DFT results

Crystal & Space group & System & experiment & Method & Remark & Result \\
\hline
V-Mo-W compound V$_6$MoW$_3$ & Amm2, orthorhombic & - & - & r2SCAN meta-GGA & - & crystallographic density D$_x$ 11.16 g cm⁻³; average nearest-neighbor distance 2.632 Å; cell length a 4.325 Å; unit-cell parameter b 4.333 Å; length of lattice vector c 15.13 Å; avg. 1NN shell distance (V site) 2.775 Å \\
rock-salt ScS & - & +3.6% uniaxial strain along [110] & unstrained ScS (Fm-3m): volume 17.23 Å³/atom (diffraction) & r2SCAN meta-GGA & - & average volume per atom 17.9 Å3/atom \\
Hf$_2$Ti$_2$N$_4$SO & Amm2, orthorhombic & - & - & SCAN+rVV10 & doubtful & electron band mass 0.35 m0 \\
wurtz-stannite Cu$_2$ZnSiS$_4$ & - & - & - & r2SCAN+D3(BJ)-ATM & - & relative permittivity ε$_r$ (electronic contribution, averaged over directions) 6.696; polarization-averaged long-wavelength refractive index 2.588 \\
Mn3VSe8 & P-3m1 & - & - & rVV10 & - & average volume per atom 21.2 Å3/atom \\
1T-TiSe2 & P-3m1 & - & - & DFT-LDA & without LO-TO splitting & highest phonon wavenumber at q = 0 (without LO–TO splitting) 316 cm^-1 \\
calcium gold boride CaAuB & P$\bar{6}$m2, hexagonal & - & - & r2SCAN+rVV10 & doubtful & avg. Fermi velocity v$_F$ 5.900 10⁵ m/s \\
strontium magnesium selenide SrMgSe$_2$ & R3m, rhombohedral & - & - & PET-MAD-S 1.6 (machine-learned potential) & without LO-TO splitting & highest phonon wavenumber at q = 0 (without LO–TO splitting) 278 cm^-1 \\